DFT results

| formula | space group | case | theory | remark | theoretical direct band gap [eV] | experiment |
|---|---|---|---|---|---|---|
| ordered CdSe0.5Te0.5 | No. 160 | (11-20) surface, 9.1 Å thick layer | DFT-PBE | - | 1.309 | - |
| SiC2 | No. 164 | - | DFT-PBEsol | doubtful: the gap is so narrow that the bands may be crossed or inverted | 2.003 | - |
| CdI2-type HfSe2 | - | - | DFT-PBE | - | 1.413 | smallest direct gap 2.02 eV (1T, reflectivity) |
| ordered Sc0.5In0.5N | No. 166 | - | B3LYP | - | 2.801 | - |